{"compound": "lacunar spinel AlV4S8", "space_group": "No. 216", "method": "BEEF-vdW", "formation enthalpy [eV atom⁻¹]": -1.00}
{"compound": "orthorhombic bismuth tantalate", "method": "vdW-DF2", "computed smallest valence-to-conduction band separation at the same k-point [eV]": 2.82, "expt.": "BiTaO4 (P-1): band gap = 2.77 eV (powder, UV-visible diffuse reflectance)"}
{"compound": "BaV6O11", "space_group": "No. 194", "method": "r²SCAN+U, at 300 K with vibrations", "mean atomic volume [A^3/atom]": 11.0}
{"compound": "orthorhombic copper germanate", "space_group": "No. 51", "method": "HSEsol", "computed band gap [eV]": 3.99, "expt.": "band gap = 3.5 eV (orthorhombic chain germanate, optical absorption)"}
{"compound": "PtHg2", "space_group": "P4/mmm", "method": "r²SCAN0", "unit-cell edge length a [Å]": 4.724, "unit cell dimension c [Å]": 2.948, "expt.": "a = 4.675, c = 2.918 Å (PtHg2 type, tetragonal)"}
{"compound": "paraelectric antimony sulfide iodide", "method": "r²SCANh", "remark": "from a calculation that gave no moduli", "C11 [GPa]": 20.0, "C12 [GPa]": 5.9, "C13 [GPa]": 5.8, "C33 [GPa]": 20.3, "C44 [GPa]": 12.8, "C66 [GPa]": -1.5}
{"compound": "YbFe2O4", "space_group": "No. 166", "method": "vdW-DF-cx", "spin magnetic moment of Yb [μ_B]": 0.47, "spin magnetic moment of Fe [μ_B]": 3.29, "spin magnetic moment of O [μ_B]": 0.17}
{"compound": "Co3Al2Si3O12 garnet", "method": "PBE0", "C33 [GPa]": 308, "C44 [GPa]": 88.1, "C66 [GPa]": 88.1}
{"compound": "delta-hafnium mononitride", "method": "vdW-DF3-opt2", "isotropic shear modulus [GPa]": 160, "tensile modulus (isotropic) [GPa]": 405, "effective isotropic Poisson ratio": 0.263, "C11 [GPa]": 628, "C12 [GPa]": 114, "C13 [GPa]": 114, "expt.": "shear modulus = 202 GPa (cubic), Young's modulus = 498 GPa (rock salt, orientation average from single-crystal elastic constants), Poisson's ratio = 0.28 (sound velocity), C11 = 679 GPa (295 K, neutron scattering), C12 = 119 GPa (295 K, neutron scattering)"}
{"compound": "double perovskite barium zinc tungstate", "method": "optB86b-vdW", "formation enthalpy [eV atom⁻¹]": -2.67}
{"compound": "Ca5(BO3)3F", "space_group": "No. 8", "method": "HSE", "formation enthalpy [eV atom⁻¹]": -3.10}
{"compound": "iodine chloride", "space_group": "No. 14", "method": "r²SCANh", "computed band gap [eV]": 2.72}
{"compound": "Zn2Mo3O8", "space_group": "P63mc", "system": "on the r2SCAN+U structure", "method": "G0W0 and the Bethe-Salpeter equation, for the lowest exciton, which may be dark or indirect", "computed opt. band gap [eV]": 1.97, "expt.": "band gap = 1.75 eV (polar hexagonal A2Mo3O8 (kamiokite type), single crystal, optical transmittance)"}
{"compound": "melilite-type Sr2CdGe2OS6", "system": "at the r²SCAN equilibrium geometry", "method": "CAM-B3LYP", "computed band gap [eV]": 6.43, "expt.": "band gap = 3.62 eV (optical)"}
{"compound": "bowieite (rhodium sesquisulfide)", "method": "HSEsol", "computed band gap [eV]": 1.15, "expt.": "band gap = 0.8 eV (orthorhombic, thermal gap)"}
{"compound": "NiAs-type PtSn", "space_group": "No. 194", "method": "optB86b-vdW", "formation enthalpy [eV atom⁻¹]": -0.56, "expt.": "formation enthalpy = -117 kJ/mol (NiAs type, 298 K)"}
{"compound": "tetragonal CsPb2Br5", "space_group": "No. 140", "method": "GGA-PBEsol", "bulk modulus B [GPa]": 16, "expt.": "bulk modulus = 11.5 GPa (tetragonal layered, high-pressure diffraction)"}
{"compound": "AlB2-type manganese diboride", "method": "PET-OMat (a learned potential that was trained on PBE), at its own relaxed structure and not DFT's", "mean atomic volume [A^3/atom]": 7.5, "expt.": "volume = 7.92 Å³/atom (diffraction)"}
{"compound": "MnNi", "space_group": "No. 123", "method": "rev-vdW-DF2", "formation enthalpy [eV atom⁻¹]": -0.17}
{"compound": "luberoite (Pt5Se4)", "method": "GGA-PBE", "mean atomic volume [A^3/atom]": 19.2, "expt.": "volume = 18.35 Å³/atom (diffraction)"}
{"compound": "wulfenite (lead(II) molybdate)", "system": "at the r²SCAN equilibrium geometry", "method": "an optimally tuned hybrid with spin-orbit coupling", "computed band gap [eV]": 3.96}
{"compound": "low-temperature argyrodite Ag8SnSe6", "method": "r²SCAN+rVV10, corrected for spin-orbit coupling", "remark": "it relaxed far from the starting structure", "formation enthalpy [eV atom⁻¹]": -0.19, "expt.": "formation enthalpy = -320.4 kJ/mol (298 K, EMF)"}
{"compound": "NaCl-type potassium iodide", "method": "r²SCAN+rVV10", "C33 [GPa]": 36.0, "C44 [GPa]": 3.8, "C66 [GPa]": 3.8, "expt.": "C44 = 3.7 GPa (cubic, single crystal, 298 K)"}
{"compound": "BeSO4", "space_group": "I-4", "method": "RPBE", "mean atomic volume [A^3/atom]": 12.9, "expt.": "volume = 11.59 Å³/atom (diffraction)"}
{"compound": "chalcopyrite CuGaSe2", "space_group": "I-42d", "method": "revTPSS", "unit-cell edge length a [Å]": 5.608, "unit cell dimension c [Å]": 11.120, "expt.": "a = 5.618, c = 11.01 Å (chalcopyrite, 298 K)"}
{"compound": "Fe2BP3O12", "space_group": "No. 176", "method": "DFT-LDA", "formation enthalpy [eV atom⁻¹]": -2.22}
{"compound": "ThCr2Si2-type BaPd2As2", "method": "vdW-DF-cx", "unit-cell edge length a [Å]": 4.469, "unit cell dimension c [Å]": 10.343, "expt.": "a = 4.486, c = 10.315 Å (high-temperature form, ThCr2Si2 type)"}
{"compound": "1T-vanadium diselenide", "method": "HSE", "remark": "in its own antiferromagnetic order", "magnetic moment per atom [μB/atom]": 0.00}
{"compound": "AgPd(IO3)3", "space_group": "No. 2", "system": "at the r²SCAN equilibrium geometry", "method": "PBE0", "computed band gap [eV]": 4.08}
{"compound": "hexagonal close-packed osmium", "method": "BEEF-vdW", "isotropic shear modulus [GPa]": 257, "tensile modulus (isotropic) [GPa]": 631, "effective isotropic Poisson ratio": 0.227, "C11 [GPa]": 716, "C12 [GPa]": 212, "C13 [GPa]": 204, "expt.": "shear modulus = 275.2 GPa (single crystal, Hill average of measured single-crystal constants), Young's modulus = 675.2 GPa (single crystal, Hill average of measured single-crystal constants), Poisson's ratio = 0.25 (hexagonal, 293 K), C11 = 749.5 GPa (single crystal, 300 K), C12 = 229.9 GPa (single crystal, 300 K), C13 = 217.8 GPa (single crystal, 300 K)"}
{"compound": "cubic strontium fluoride", "method": "r²SCAN+D3", "computed band gap [eV]": 7.65}
{"compound": "mercury(I) chloride", "space_group": "No. 139", "system": "geometry: r2SCAN-rVV10", "method": "G₀W₀@r²SCAN", "computed band gap [eV]": 3.99, "expt.": "band gap = 3.5 eV"}